When IrAu7 [Fm-3m] is calculated with DFT (PBEsol), the theoretical density is 19.38 g/cm³, the ⟨dNN⟩ is 2.876 angstrom, the lattice parameter along the a axis is 8.136 angstrom and the Au-site bond length averaged over the 12 nearest neighbours is 2.876 angstrom.

In the lab, BiInS3 (Pnma) shows a band gap of 1.3 eV (film, 500 nm, optical absorption). When BiInS3 [R3m] (on the lattice of BiInSe3) is calculated with HISS+SOC, the calculated lowest direct bandgap is 1.693 eV.

We ran MEAM (force field) on TiNi5 [C2/m] (remark: without LO-TO splitting) and found that its highest-frequency Γ mode without LO–TO splitting is 350 cm^-1.

Experimentally, unstrained PdSn3 (Cmce) has a volume of 22.60 Å³/atom (diffraction). We ran MACE-MPA-0 (machine-learned potential) on orthorhombic PdSn3 [Pmmn, No. 59] (+0.5% biaxial strain in the (001) plane) and found that its volume per atom is 24.0 A^3/atom.

We ran DFT (PBEsol) on a 2D form of ordered Sb2S1.5Se1.5 (+4% biaxial strain in its plane) (remark: doubtful) and found that its valence band maximum below the vacuum level is 5.66 eV.

In experiments on CdGeAs2 (I-42d) at ambient pressure, the band gap is 0.53 eV (0 K). When chalcopyrite CdGeAs2 [I-42d, No. 122] (at 2 GPa) is calculated with HSE12s, the calculated lowest direct bandgap is 0.750 eV.

When cubic Pt7Ag [Fm-3m, No. 225] is calculated with r2SCAN meta-GGA, the theoretical density is 19.82 g/cm³, the ⟨dNN⟩ is 2.794 angstrom, the lattice parameter along the a axis is 7.904 angstrom and the Pt-site bond length averaged over the 12 nearest neighbours is 2.794 angstrom.

When tetragonal Au5Zn4Al [P4/mmm, No. 123] (on the lattice of Pd5Zn4Al) is calculated with DFT (PBEsol), the density of states within about 0.2 eV of the Fermi energy is 0.218 states/eV per atom.

When cubic Xe [Im-3m, No. 229] is calculated with HSE06+D3 (remark: doubtful: the cell may not be fully relaxed), the volume per atom is 72.8 A^3/atom.

We ran DFT-LDA on trigonal Bi2CN2O2 [P-3m1, No. 164] and found that its volume per atom is 15.0 A^3/atom.

When monoclinic CaSeO3 [P2_1/c, No. 14] is calculated with r2SCAN meta-GGA, the volume per atom is 14.2 A^3/atom.

When trigonal WVS2Se2 [P3m1, No. 156] is calculated with rev-vdW-DF2, the formation enthalpy is -0.67 eV per atom.

We ran HSE06 hybrid DFT on CsTaAs2O8 [C2/m] (+0.5% biaxial strain in the (010) plane) and found that its lattice parameter along the a axis is 9.013 angstrom, its unit cell dimension b is 5.451 angstrom, its lattice parameter c is 9.186 angstrom, its theoretical density is 4.361 g/cm³, its ⟨dNN⟩ is 1.824 angstrom and its minimum distance from As to its nearest neighbors is 1.632 angstrom.

We ran r2SCAN meta-GGA on orthorhombic Ni3Sb2 [Ibam, No. 72] and found that its volume per atom is 15.7 A^3/atom.

We ran mBEEF on orthorhombic BaAg2ZnPb [Imm2, No. 44] (remark: doubtful: it includes the strain energy of another functional's geometry) and found that its formation enthalpy is -0.33 eV per atom.

When triclinic Ga4Al3As7 [P1, No. 1] is calculated with DFT (PBEsol), the harmonic average of the effective mass of holes over crystal directions is 0.144 m₀ and the energy relative to the C2 ordering with 62% unlike pairs is -0.232 meV/atom.